triuranium silicide (U3Si) (I4/mcm) | DFT-r2SCAN | a-axis lattice constant: 5.971 Å | c-axis lattice parameter: 8.553 Å; vs experiment: a = 6.02, c = 8.68 Å (tetragonal face-centered)
terbium orthoferrite (TbFeO3) (Pnma) | revPBE+D3 | a-axis lattice constant: 5.649 Å | lattice constant b: 7.618 Å | c-axis lattice parameter: 5.282 Å; vs experiment: a = 5.602, b = 7.635, c = 5.326 Å (diffraction, on the paper's own axes)